Calculated properties

## KNbO$_{3}$ [R-3, #148]
HSE06 hybrid DFT results
magnetic moment per atom: 0.00 μ_B/atom

## Th$_{3}$N$_{4}$ [R-3m, #166]
r²SCAN+rVV10 results
magnetic moment per atom: 0.00 μ_B/atom

## LaAl$_{2}$C$_{2}$ [P-3m1, #164]
r2SCAN meta-GGA results
theoretical density: 5.14 g/cm³
energy relative to competing phases: -12 meV atom⁻¹
cohesive energy: 5.62 eV/atom
total density of states (TDOS) at E$_{F}$: 0.22 per eV per atom

## bulk Janus 3R-MoSeS
r²SCAN+rVV10 results
formation enthalpy: -0.87 eV/atom

## BiCl$_{3}$ [P6$_{3}$/m, #176]
r²SCAN+rVV10 results
volume per atom: 25.1 Å^3/atom
experimental value: BiCl3 (Pna21): volume 27.58 Å³/atom (diffraction)

## ScPd [Pm-3m]
r2SCAN meta-GGA results
computed band gap E$_{g}$: 0.00 eV
experimental value: band gap 0 eV (CsCl type, a metal, no gap)

## MoInSi$_{2}$ [P4/mmm, #123]
r²SCAN+rVV10 results
volume per atom: 16.4 Å^3/atom

## rock-salt TlCl [Fm-3m]
HSE06 hybrid DFT results
computed E$_{g}$ (direct): 3.08 eV
experimental value: TlCl (Pm-3m): smallest direct gap 3.42 eV